Simulation summary

Crystal, Space group, Functional, Formation energy from the elements [eV atom⁻¹], expt.
Ge2MnNi3, #194, r2SCAN+rVV10, -0.29, -
Bi7LuO48V8Zn16, #1, HSEsol, -1.91, -
As2FeSc6, #189, r²SCAN, -0.74, -
AlGeO3, P-31m, PBEsol, -2.32, -
AlAs4In3, #215, HSE06+D3, -0.34, -
NTaTi, #164, r²SCAN, -1.24, -
Ba2Cu2Nd2O11Ti2, #123, r²SCAN, -2.92, -
LaO4Pd2, #88, r²SCAN, -1.77, -
Au2LiO4Pd, #131, r²SCAN, -0.61, -
B2Ir2Y, #70, r²SCAN, -0.84, -
Ra4SrHf5O15, R-3m, r²SCAN, -3.57, -
S27Sb17, #1, r2SCAN+rVV10, -0.24, -
ScZr5N6, C2/m, r²SCAN, -2.00, -
CoNiSi4, #123, r²SCAN, -0.42, -
Sr2Ca2N3, C2/m, r²SCAN, -0.68, -
Ag7In(P2O7)4, C2, r²SCAN, -1.67, -
PrRuSi, #129, r²SCAN, -0.82, -
Se4SnSr2, #40, r2SCAN+rVV10, -1.54, -
Fe14GaMn, #65, r²SCAN, 0.00, -
As7Hg8MoP8, #1, r²SCAN, 0.11, -
Ag8PdIn7Te8Se8, C2, r2SCAN+rVV10, -0.34, -
Pb8Te, I4/mmm, r²SCAN, -0.01, -
LiHfAl6, P4/mmm, r²SCAN, -0.25, -
NiRh2O4 (nickel rhodite), #141, r²SCAN, -0.91, -
CN4Si2, #41, r²SCAN, -0.77, -
AuMgZn2, #186, PBEsol, -0.32, -
Li4Ni2O10Si3, #15, r2SCAN+U, -2.48, -
Er2O4Sr, #62, r²SCAN, -3.71, -
Be7MnSb16Sn8, #82, r²SCAN, -0.03, -
Sr7CoTi6Ir2O24, P1, HSE06, -2.76, -
Cd2CuInS4, #82, HSE06, -0.70, -
Bi8Te9, R-3m, r2SCAN+rVV10, -0.24, "formation enthalpy = -0.1749 eV/atom (powder, 298 K, EMF of concentration cells)"